First-principles data

formula & space group & system & method & remark & result & lab value \\
\hline
tetragonal Co$_2$Ni(1 0 1) surface & I4$_1$/amd, #141 & 10.3 Å film & DFT (r2SCAN) & - & density of states within about 0.2 eV of the Fermi level 0.914 states/eV per atom; spin polarisation near the Fermi level -62.92 %; largest spin moment on one atom 2.087 μB & - \\
monoclinic La$_3$Pt$_4$Zn$_4$ & C2/m, #12 & - & DFT (r2SCAN) & - & lattice constant a 8.577 Å; lattice constant b 14.44 Å; lattice constant c 4.138 Å & - \\
AlB2-type scandium diboride & - & - & SevenNet-0 (machine-learned potential) & - & volume 10.1 Å³ per atom & volume = 10.08 Å³/atom (diffraction) \\
CrFe4Rh & F-43m & neutral Cr-on-Fe antisite, 24-atom cell & mBEEF & doubtful & density of states within about 0.4 eV of the Fermi level 0.875 states/eV per atom; spin polarisation near the Fermi level 9.34 %; net spin moment of the cell 56.47 μB; largest spin moment on one atom 3.470 μB & - \\
trigonal Ca$_3$In$_4$Ge$_2$ & P31m, #157 & neutral interstitial Ge (Ge$_{i}$), 27-atom cell & r2SCAN+SOC & - & density of states within about 0.4 eV of the Fermi level 0.337 states/eV per atom & - \\
rhombohedral Hf$_4$O & R$\bar{3}$, #148 & neutral O vacancy defect (Vac$_{O}$) (site 2 of 2), 30-atom cell & hybrid DFT (HSE06) & - & calculated gap between filled and empty levels 0.000 eV & - \\
BaCuBiTe3 & P-1 & Sb substituting for Bi, 1 in 6 & DFT (r2SCAN) & - & calculated widest gap near the Fermi level 0.672 eV; calculated gap between filled and empty levels 0.672 eV & - \\
monoclinic Mg$_2$IrZn$_2$(1 1 0) surface & C2/c, #15 & 8.5 Å film & hybrid DFT (HSE06) & - & work function 3.65 eV & - \\